Simulation summary

When Sr5Si7 (P-62m) is calculated with r2SCAN, intrinsic part, bands filled at 300 K, the spin Hall conductivity in r2SCAN with the spin along its own flow is 13 ħ/e S/cm and the spin Hall conductivity in r2SCAN is 7 ħ/e S/cm.
When calcium gallium nitride (Ca₃Ga₃N₅) (#2) is calculated with DFT-HSE06, the calculated least direct gap is 2.92 eV.
When La2ZnIrO6 (P21/c) (gap: own) is calculated with Meep, on r2SCAN, the mask's difference in best focus between two pitches is 11.5 nm and the contrast of the mask's dense lines is 99.9 %.
We ran r2SCAN+U on copper zinc tungsten oxide (CuZnW₂O₈) (#1) and found that its mean linear thermal expansion at 300 K in the full quasi-harmonic approximation by r2SCAN+U is 9.0 10⁻⁶/K and its share of the positive part of the expansion at 300 K that modes with a negative Grüneisen parameter cancel, by r2SCAN+U is 1 %.
We ran DFT-HSE06 on ordered In₀.₇₅Al₀.₂₅P (#121) and found that its calculated least direct gap is 2.00 eV, its calculated band gap with spin-orbit coupling is 1.97 eV, its density is 4.24 g/cm³ and its energy above competing phases is 5 meV/atom. As measured, In0.75Al0.25P (alloy, P63mc) has a band gap of 2.05 eV (nanostructure, 300 K, cathodoluminescence).
When YIn7 (Fm-3m) is calculated with DFT-r2SCAN, the spread of the superconducting gap over the Fermi surface in r2SCAN, with any correction for spin-orbit coupling is 23 %, the London penetration depth without defects in r2SCAN, with any correction for spin-orbit coupling is 42 nm, the coherence length without defects in r2SCAN, with any correction for spin-orbit coupling is 218 nm, the product of λ and the phonons' mean square energy is 64.7 meV² and the logarithmic mean energy of the phonons that couple in r2SCAN, with any correction for spin-orbit coupling is 6.3 meV.
When the (102) surface of Sc2Se3 (Fddd) is calculated with r2SCAN+rVV10, the surface energy is 0.7 J/m2.
When calcite-type InBO3 (R-3c) is calculated with G0W0 from r2SCAN, the electrons' onset of fast impact ionisation by G0W0 is 13.5 eV, the calculated band gap by G0W0, as the ionisation rates use it is 5.66 eV, the holes' onset of fast impact ionisation by G0W0 is 12.3 eV and the lifetime of electrons 15 eV above the conduction bottom by G0W0 is 4.79 fs. Experiment gives InBO3 (R-3c) a band gap of 5.4 eV (powder).
When CrCo3 (P-6m2) is calculated with OFR2, the largest atomic moment is 1.62 μB, the magnetisation is 0.78 T, the size of the spin polarisation at Fermi level is 18 % and the lead of parallel spins over the best other order is 69 meV per magnetic atom.
We ran DFT-r2SCAN on RaZrO3 (Pm-3m) and found that its shear modulus is 100 GPa and its Young's modulus is 248 GPa.
We ran r2SCAN+D4 on Sb₂S (#164) and found that its width of the hyperbolic range of photon energy is 0.00 eV, its chroma C* is 2, its lightness L* is 79, its redness a* is -1, its yellowness b* is -1 and its share of sunlight that a flat surface absorbs is 51 %.
When thallium protactinium oxide (TlPaO₃) (#221) is calculated with r2SCAN, harmonic, the top of the phonon spectrum by r2SCAN is 798 cm⁻¹, the lowest phonon among the waves that double the cell (negative if imaginary) by r2SCAN is 43 cm⁻¹, the ratio of the lowest phonon gap's upper edge to its lower (1 if there is no gap) by r2SCAN is 1.56 and the frequency of the octahedra's tilt by r2SCAN (negative if imaginary) is 76 cm⁻¹.
We ran DFT-r2SCAN on intermetallic Pt₂AgGa (#123) and found that its bulk modulus is 177 GPa.
When NbSiO4 (I41/amd) is calculated with DFT-HSE06, the calculated band gap is 2.3 eV.
We ran a fit to the RPA's screening (on r2SCAN's bands) on gallium telluride (Ga₂Te₃) (#9) and found that its inverse range of the screening is 1.14 Å⁻¹.
We ran DFT-PBEsol on intermetallic SrCoGa₄ (#51) and found that its volume is 18 Å³/atom.
We ran DFT-HSE06 on titanium tin oxide (TiSnO₄) (#113) and found that its calculated least direct gap is 3.49 eV.
We ran DFT-r2SCAN on cobalt ruthenium sulfide (CoRuS₄) (#14) and found that its net magnetic moment is 0.2 μB/atom.
When dysprosium manganese palladium oxide (Dy₂MnPdO₆) (#14) is calculated with r2SCAN+U, the density is 8.45 g/cm³ and the energy above competing phases is 75 meV/atom.
When lutetium sulfide (Lu₂S₃) (#167) is calculated with Boltzmann equation in r2SCAN, the share of the lattice thermal conductivity that is tunnelling between modes at 300 K by the Boltzmann equation in r2SCAN is 2.00 %, the ratio of the best direction's lattice thermal conductivity to the worst's at 300 K by the Boltzmann equation in r2SCAN is 1.29, the lattice thermal conductivity in its worst direction at 300 K by the Boltzmann equation in r2SCAN is 5.96 W/(m K), the mean width of the phonons, as a share of their frequency, at 300 K by the Boltzmann equation in r2SCAN is 1.72 % and the mean lattice thermal conductivity at 300 K by the Boltzmann equation in r2SCAN is 6.54 W/(m K).
We ran r2SCAN+U on the (101̄) surface plane of copper vanadium oxide (CuV₂O₆) (#2) and found that its surface energy is 0.5 J/m2.
When Ba7Mo4O19 (C2/m) is calculated with r2SCANh, the calculated least direct gap is 3.41 eV, the calculated band gap with spin-orbit coupling is 3.35 eV, the density is 6.20 g/cm³ and the energy above competing phases is 6 meV/atom.
When the (101) surface plane of intermetallic Fe₂Pt₃Al (#123) is calculated with DFT-r2SCAN, the work function is 4.6 eV.
When BaTe₃O₇ (#14) is calculated with Boltzmann equation in r2SCAN, the share of the lattice thermal conductivity that is tunnelling between modes at 300 K by the Boltzmann equation in r2SCAN is 41.61 %, the ratio of the best direction's lattice thermal conductivity to the worst's at 300 K by the Boltzmann equation in r2SCAN is 1.41, the lattice thermal conductivity in its worst direction at 300 K by the Boltzmann equation in r2SCAN is 0.90 W/(m K), the mean width of the phonons, as a share of their frequency, at 300 K by the Boltzmann equation in r2SCAN is 3.94 % and the mean lattice thermal conductivity in r2SCAN at 300 K is 1.03 W/(m K).
We ran G0W0 from PBEsol on TlMn3S6 (P-3m1) and found that its lifetime of electrons at 2 eV by G0W0 from PBEsol is 2.7 fs, its inelastic mean free path of electrons at 2 eV by G0W0 from PBEsol is 0.7 nm, its inelastic mean free path of electrons at 5 eV by G0W0 from PBEsol is 1.4 nm, its lifetime of holes at 2 eV by G0W0 from PBEsol is 3.9 fs, its inelastic mean free path of holes at 2 eV by G0W0 from PBEsol is 1.1 nm and its ratio of majority to minority electrons' paths at 2 eV by G0W0 from PBEsol is 2.86.
When strontium dysprosium oxide (SrDy₂O₄) (#62) is calculated with the Bethe-Salpeter equation (on r2SCAN's bands), the binding energy of the lowest singlet exciton by the Bethe-Salpeter equation is 0.508 eV, the separation of the lowest singlet from the first that isn't dark is 289 meV and the height of the lowest singlet exciton above the lowest triplet is 32.4 meV.
We ran DFT-r2SCAN on the (101) surface plane of intermetallic CaPdBi₂ (#129) and found that its work function is 4.2 eV.
We ran DFT-r2SCAN on Zr4NiZn (I422) and found that its plasma energy in r2SCAN is 3.35 eV, its resistivity at 300 K of a square wire 8 nm wide in r2SCAN is 102.2 μΩ cm, its phonon-limited resistivity at 77 K by Ziman's formula in r2SCAN is 24.96 μΩ cm, its Drude lifetime of the electrons at 300 K in r2SCAN is 3.5 fs, its rise of the phonon-limited resistivity with temperature at 300 K in r2SCAN is 0.347 % per K and its ratio of the highest to the lowest resistivity by direction in r2SCAN is 1.55.
When the (102) surface plane of magnesium indium tin nitride (MgIn₂SnN₄) (#121) is calculated with DFT-r2SCAN, the ionization energy is 5.0 eV.
We ran r2SCAN+rVV10, for the best-conducting or the mean polarisation on BaCuSn2 (Cmcm) (remark: above a zero of ε1 at 2.35 eV that is too damped to count) and found that its energy of the lowest plasmon for the best-conducting or the mean polarisation is 11.43 eV.
When barium magnesium antimonide (Ba₂Mg₂Sb₃) (#12) is calculated with r2SCAN+rVV10, the volume is 34 Å³/atom.
We ran DFT-HSE06 on rubidium silver hafnium telluride (RbAgHfTe₃) (#11) and found that its calculated band gap is 0.7 eV.